Crystal	Symmetry	Case	experiment	Theory	Result
Pb<sub>5</sub>C<sub>4</sub>Ge	I-4m2	ε<sub>biax</sub> = -0.5% in the (001) plane	-	OFR2	electronic density of states near the Fermi level (within about 0.2 eV) 0.136 states/eV per atom
2H-TaSe<sub>2</sub>	-	-1.6% [1-100] uniaxial strain	unstrained TaSe2 (P63/mmc): volume = 21.58 Å³/atom (diffraction)	r2SCAN+D3(BJ)	atomic volume 22.1 A^3/atom
BaBi<sub>2</sub>S<sub>4</sub>	Cmcm	at the lattice parameters of SrBi<sub>2</sub>S<sub>4</sub>	-	HSE06	calculated E<sub>g</sub> (direct) 1.461 eV
Li<sub>3</sub>AgAu<sub>2</sub>At<sub>6</sub>	P31m	-	-	PBEsol	shear modulus (VRH average) 4.41 GPa; Young's modulus E in the Hill approximation 12.38 GPa; highest Gamma-point phonon wavenumber of the calculated cell 291.5 cm^-1; energy of mixing ΔE<sub>mix</sub> (reference states: LiAgAt<sub>2</sub> and LiAuAt<sub>2</sub>, both in space group P3m1) 2.696 meV per atom; Poisson's ratio (Voigt–Reuss–Hill average) 0.404; polycrystalline longitudinal elastic wave velocity v<sub>l</sub> 1.979 km s⁻¹